Compound  Space group  System  Theory  Mean atomic volume [Å^3/atom]  measured
RbLiBr2  Immm, No. 71  [100] axis strained uniaxially by +0.75%  r2SCAN meta-GGA  31.6  unstrained RbLiBr2 (Cmcm): volume = 31.56 Å³/atom (diffraction)